Calculated properties

* orthorhombic NiGe [Pnma]: DFT (PBEsol) (remark: without LO-TO splitting) highest zone-center phonon 279 cm⁻¹
* titanium monosilicide [Cmmm, #65], -2.4% [001] uniaxial strain: DFT (PBE) (remark: doubtful) energy relative to the unstrained cell 4.590 meV/atom
* Cu3Au-type PdCu3, -1% equibiaxial strain in (111): PET-OMAD-S (machine-learned potential) energy relative to the unstrained cell 2.396 meV/atom, mean in-plane stress, positive in tension -3.198 GPa
* Au2CuSn [P-6m2, #187]: DFT (PBE) formation energy 0.06 eV per atom
* ordered Sn0.25Si0.25Ge0.5 [I-42d, #122], -3% equibiaxial strain in (001): GFN1-xTB (tight binding) (remark: without LO-TO splitting) highest zone-center phonon 380 cm⁻¹
* potassium tetrafluoronickelate [I4/mmm, #139]: DFT (PBE) (remark: not the ground state) formation energy -2.33 eV per atom
* stannous oxide, 2D sheet, under an in-plane biaxial strain of -0.5%: DFT (PBE) ionization energy 5.22 eV
* RuCo [Cm, #8], -4.5% [001] uniaxial strain: DFT (PBEsol) volume 11.5 Å³ per atom
* ordered Na3Ta0.5Nb0.5O8 [C2, #5]: SevenNet-l3i5 (machine-learned potential) lowest optical phonon at the zone centre (negative if imaginary) -44.33 cm⁻¹
* Sn3Si2C [I-4m2, #119]: DFT (PBE) volume 24.1 Å³ per atom
* In5AlP4As2 [P3m1, #156], -1% equibiaxial strain in (0001): DFT (PBEsol) calculated band gap 0.41 eV
* PtSn2S6 [P-3m1, #164]: r2SCAN meta-GGA (remark: doubtful: it includes the strain energy of another functional's geometry) formation energy -0.46 eV per atom
* InFe3O6 [R3, #146], +1.5% equibiaxial strain in (0001): PET-OMat-S (machine-learned potential) energy relative to the unstrained cell 5.143 meV/atom, mean in-plane stress, positive in tension 4.840 GPa
* Li2SrGa2 [I4/mmm, #139], +3% equibiaxial strain in (001): DFT (PBEsol) (remark: without LO-TO splitting) highest zone-center phonon 331 cm⁻¹
* PtSTe [F-43m, #216]: HSE06@PBE calculated smallest direct gap 1.279 eV
* In2Ga2AlAs5 [Imm2], Imm2 order with 40% unlike pairs: HSE06@PBE calculated band gap 0.93 eV
* Hf2CoNi2Si4 [Imm2, #44], at a pressure of 12 GPa: PET-OMat-S (machine-learned potential) volume 13.7 Å³ per atom
* Zr2GeSiO8 [P3], +1.5% uniaxial strain along [11-20], other dimensions held: DFT (PBEsol) hole mass (harmonic mean over directions) 2.215 m_e, energy relative to the unstrained cell 0.832 meV/atom, uniaxial stress, positive in tension 0.982 GPa
* Eu3TiO5 [I4/mcm]: PBE+U largest spin moment on one atom 6.740 μB
* TiWO5 [Pmn21, #31]: PET-OMAD-S (machine-learned potential) bulk modulus 148 GPa
* AgNaO [P4/nmm, #129]: MACE-MPA-0 (machine-learned potential) formation energy -0.63 eV per atom
* ordered BaZr0.5Ti0.5O3 [P4/mmm, #123], +0.5% equibiaxial strain in (100): PET-MAD-S 1.6 (machine-learned potential) volume 13.9 Å³ per atom
* YGa3 [Pm-3m], on the lattice of ScGa3: DFT (PBEsol) density of states within about 0.2 eV of the Fermi level 0.390 states/eV per atom
* wurtzite gallium(III) nitride: DFT (PBEsol) (remark: without LO-TO splitting) highest zone-center phonon 677 cm⁻¹; vs lab value: highest zone-centre phonon = 692 cm⁻¹ (300 K, inelastic x-ray scattering)